{"formula": "beta-Ag2MoO4", "xc": "HSE", "calculated Eg^dir [eV]": 3.60, "experiment": "optical gap = 3.38 eV (the highest of five samples, the lowest being 3.30 eV, at an unstated temperature, by diffuse reflectance, on a powder)"}
{"formula": "Rb2TlInCl6", "sg": "Fm-3m, #225", "xc": "HSE", "calculated Eg^dir [eV]": 3.90}
{"formula": "KNaBa2F6", "sg": "Fm-3m, #225", "xc": "HSE", "calculated Eg^dir [eV]": 7.54}
{"formula": "Cs2ThI3Cl3", "sg": "R3", "xc": "HSE", "calculated Eg^dir [eV]": 4.76}
{"formula": "Ba2PbWO6", "sg": "R-3, #148", "xc": "HSE", "calculated Eg^dir [eV]": 3.09, "density [g/cc]": 7.85, "formation energy with respect to competing phases [meV/atom]": 68}
{"formula": "BaZr(BO3)2", "sg": "C2/c, #15", "xc": "HSE", "calculated Eg^dir [eV]": 5.30}
{"formula": "KMn4P3", "sg": "P4/mmm, #123", "xc": "HSE", "calculated Eg^dir [eV]": 1.10}
{"formula": "SnO", "sg": "P2_13, #198", "xc": "HSE", "calculated Eg^dir [eV]": 2.81, "experiment": "SnO (P4/nmm): smallest direct gap = 2.27 eV"}
{"formula": "RbBaBiF6", "sg": "P3, #143", "xc": "HSE", "calculated Eg^dir [eV]": 6.90, "density [g/cc]": 5.72}
{"formula": "ordered PtSe0.5S0.5", "sg": "P-4m2, #115", "xc": "HSE", "calculated Eg^dir [eV]": 1.47}
{"formula": "TeO3", "sg": "R-3, #148", "xc": "r²SCAN+rVV10", "calculated Eg^dir [eV]": 3.25}
{"formula": "BAsO3", "sg": "R3c, #161", "xc": "HSE", "calculated Eg^dir [eV]": 5.37}
{"formula": "TlBiO2", "sg": "C2/c", "xc": "HSE06+D3", "calculated Eg^dir [eV]": 2.74, "density [g/cc]": 9.29, "formation energy with respect to competing phases [meV/atom]": 21}
{"formula": "LiYSiO4", "sg": "Pnma, #62", "xc": "HSE", "calculated Eg^dir [eV]": 6.68, "density [g/cc]": 3.72, "formation energy with respect to competing phases [meV/atom]": 15}
{"formula": "Lu2Mn2Se5", "sg": "C2/m, #12", "xc": "HSE", "calculated Eg^dir [eV]": 2.17}
{"formula": "La6Sb4Te7", "sg": "Pmm2, #25", "xc": "HSE", "calculated Eg^dir [eV]": 0.59}
{"formula": "spinel Lu2CdS4", "xc": "HSE", "calculated Eg^dir [eV]": 2.14, "experiment": "band gap = 2.5 eV (powder, 300 K, optical)"}
{"formula": "IrGe3P3", "sg": "Cm, #8", "xc": "HSE", "calculated Eg^dir [eV]": 1.93}
{"formula": "BaAlGeH", "sg": "Cc, #9", "xc": "HSE", "calculated Eg^dir [eV]": 1.05, "density [g/cc]": 4.80}
{"formula": "NaNbN2", "sg": "R-3m", "xc": "HSE", "calculated Eg^dir [eV]": 2.22}
{"formula": "CsCo(SO4)2", "sg": "P-1, #2", "xc": "r²SCAN+U", "calculated Eg^dir [eV]": 1.46}
{"formula": "LiMgF3", "sg": "C2/m, #12", "xc": "r²SCAN0", "calculated Eg^dir [eV]": 11.32, "density [g/cc]": 2.84, "formation energy with respect to competing phases [meV/atom]": 59}
{"formula": "K3FeO4", "sg": "I-42m, #121", "xc": "GGA-PBE", "calculated Eg^dir [eV]": 0.47}
{"formula": "HfOS", "sg": "P3m1, #156", "xc": "HSE", "calculated Eg^dir [eV]": 3.62}